Simulation summary

| Compound | Space group | System | Functional | Remark | Average volume per atom [Å³/atom] | observed |
|---|---|---|---|---|---|---|
| tetragonal SrSnO3 | I4/mcm | +2.25% uniaxial strain along [001] | PET-OMat-S (machine-learned potential) | - | 13.9 | unstrained SrSnO3 (Pnma): volume = 13.07 Å³/atom (diffraction) |
| CuAu-I ordered GaInAs2 | - | - | CHGNet 0.3.0 (machine-learned potential) | - | 26.7 | - |
| MoPbO3 | No. 221 | under 20 GPa | LDA | - | 11.3 | - |
| L12 Co3Ta | No. 221 | - | PBE | - | 12.0 | volume = 12.36 Å³/atom (diffraction) |
| antiperovskite PdMn3N | No. 221 | - | PBE | not the ground state | 12.1 | volume = 12.60 Å³/atom (diffraction) |
| orthorhombic silicon diselenide | No. 72 | - | r²SCAN+D3(BJ) | - | 28.0 | volume = 28.25 Å³/atom (diffraction) |
| La2ScGaO6 | Fm-3m | at 10 GPa | PBEsol | - | 11.7 | - |
| cobalt carbonate | No. 167 | ferromagnetic (0001) planes stacked antiferromagnetically | PBE | - | 9.5 | CoCO3 (R-3c): volume = 9.39 Å³/atom (diffraction) |
| epsilon-indium monoselenide | - | (0001)-plane biaxial strain: -1% | PBE+D3(BJ) | - | 28.7 | - |
| pyrite-type platinum diphosphide | No. 205 | - | PBEsol | - | 15.4 | volume = 15.40 Å³/atom (diffraction) |
| GeZrO3 | No. 221 | - | PBE | - | 14.2 | - |
| GaInSc2O6 | No. 155 | R32-type order, 0% pairs of dissimilar atoms | PBE | - | 11.8 | - |